Calculated properties

DFT (LDA) gives GaAl4As4Sb (C2) a computed band gap Eg of 0.8 eV.
r²SCAN+rVV10 gives a Cl-for-O substitution in VTiO₃ (R3̄) (on 1 of 24 sublattice sites) a net magnetic moment of the simulation cell (spin only) of 1 μB and a largest single-site spin moment (m_max) of 2.059 μB.
DFT-r2SCAN predicts that CsI₂ (C2/m) has a ΔEf of -1.4 eV per atom.
HISS predicts that the (100) surface of Ba2HgSbBi (Cmc21) (9.8 Å film) has a computed band gap Eg of 1.4 eV.
SevenNet-0 (machine-learned potential) predicts that a Sb-for-S substitution (site 1 of 3) in Zn₂SSe (Pm) (on 1 of 6 sublattice sites) has an energy of substitution of 2.1 eV.
DFT-r2SCAN predicts that a neutral missing Ge atom (site 5 of 6) in Ge₁₁Si (P4̄m2) (in the germanium-rich limit, using a cell of 48 atoms) has an E_form of 2.8 eV.
DFT-HSE06 gives the (100) surface of SrGeV2O8 (C2/m) (8.4 Å film) a computed smallest valence-to-conduction band gap at the same k-point of 2.571 eV.
vdW-DF-cx predicts that a Pd-for-Al substitution in aluminum nitride (F4̄3m) (on 1 of 27 sublattice sites) (remark: doubtful: it includes the strain energy of another functional's geometry) has an energy of substitution of 6.9 eV.
DFT-r2SCAN predicts that the (100) surface of Sr2GaSbP (P21/m) (20.9 Å film) (remark: doubtful: the cells may differ in a second way, such as a distortion that only some of them made, so their differences needn't come from the stated change) has a γ_surf of 0.3 J/m2.
DFT-PBEsol predicts that Ag2GaS3 (Cc) has a frequency of the lowest Γ-point optical mode (negative values denote imaginary frequencies) of 39.44 1/cm.
DFT-HSE06 predicts that a (010)-cut slab of RhMo₂Ta₃ (film thickness ~13 Å, {110}-oriented with respect to the parent cubic axes, Mn in place of the outermost Mo) has a computed band gap Eg of 0.0 eV.
N12-SX gives a Te-for-S substitution (4-fold site) in Bi₂OS₂ (P4/nmm) (12.5% Te doping) (remark: doubtful) a computed widest DOS gap near the Fermi level EF of 1.162 eV and a computed energy of the lowest unoccupied state relative to the highest occupied state of 1.162 eV. When Bi2OS2 (P4/nmm) is measured, the optical gap is 0.99 eV (from a Tauc plot that assumes a direct transition, at an unstated temperature, by diffuse reflectance, on a powder).